According to DFT-PBE, HfZr2TiN4 (P4/mmm) has a near-Fermi-level density of states (DOS, window half-width ≈ 0.2 eV) of 0.396 states/eV per atom.
Measurements on TiSi2 (Fddd) find a bulk modulus of 148.9 GPa (single crystal, Hill average of Nakamura's measured elastic constants). At the PET-OMAD-S (machine-learned potential) level, C49 titanium disilicide (Cmcm) shows a bulk modulus B0 of 133 GPa.
According to DFT-PBE, O1 Se1 Zn2 (P-4m2) has a volume of 17.2 Å³/atom.
In experiments on Ga2 La1 (P6/mmm), the formation enthalpy is -208 kJ/mol (give or take 0.025, by direct synthesis calorimetry). According to DFT-PBE, Ga2 La1 (P6/mmm) (remark: doubtful: it includes the strain energy of another functional's geometry) has a formation energy of -0.70 eV/atom.
According to DFT-PBEsol, Ag1 In1 Ni2 (Fm-3m) (remark: without LO-TO splitting) has an ω_max(Γ) of 216 cm-1.
Experimentally, CsCl (CsCl type, Pm-3m) has a longitudinal speed of sound of 2.809 km/s (298 K, Hill average from single-crystal constants, ultrasonic pulse), a transverse speed of sound of 1.576 km/s (293 K, Hill average from single-crystal constants, ultrasonic pulse) and a Debye temperature of 159.6 K (293 K, from elastic constants, Hill average from single-crystal constants). Experimentally, CsCl (Pm-3m) has a Poisson's ratio of 0.264 (isotropic value compiled from measured elastic data). At the DFT-PBE level, rock-salt CsCl (Fm-3m) shows a Poisson's ratio νH in the Hill approximation of 0.288, a longitudinal acoustic velocity (polycrystalline average) of 2.538 km/s, an isotropic aggregate VS of 1.385 km/s and an elastic-constant Debye temperature TD of 130.1 K.
Measurements on Hf2Si (I4/mcm) find a formation enthalpy of -190 kJ/mol (298 K). At the DFT (LDA) level, dihafnium silicide (Hf2Si) (I4/mcm) shows a formation energy of -0.79 eV/atom.
According to PBEsol on HSE06 bands + SOC, cubic antiperovskite Ca3NSb (under uniaxial strain of +0.8% in the [001] direction) has an electron mobility averaged over all directions at 300 K of 188.0 cm² V⁻¹ s⁻¹, a longitudinal electron mobility (parallel to stress, 300 K) of 264.2 cm² V⁻¹ s⁻¹, an average μe perpendicular to the stress direction at T = 300 K of 149.9 cm² V⁻¹ s⁻¹, an isotropically averaged hole mobility (T = 300 K) of 266.6 cm² V⁻¹ s⁻¹, a 300 K mobility of holes in the loading direction of 228.9 cm² V⁻¹ s⁻¹ and a mean transverse hole mobility μh (⊥ loading axis, T = 300 K) of 285.4 cm² V⁻¹ s⁻¹.
At the PET-OMat-S (machine-learned potential) level, Pb1 S2 Zn1 (P6_3mc) shows a formation energy of -0.53 eV/atom.
At the GFN1-xTB (tight binding) level, CuAu-I Ga0.5Al0.5As (under uniaxial strain of +1.6% in the [001] direction, other dimensions fixed) shows a strain energy Es of 1.546 meV/atom and a σ_uniaxial (tensile > 0) of 1.338 GPa.
According to SevenNet-0 (machine-learned potential), TiRuAl2 (F-43m) (remark: without LO-TO splitting) has an ω_max(Γ) of 299 cm-1.
Measurements on PtAl (P213) find a band gap of 0 eV (cubic chiral B20 (FeSi type), metallic, no gap). At the LDA (VWN) level, B20 PtAl shows a computed bandgap energy of 0.00 eV.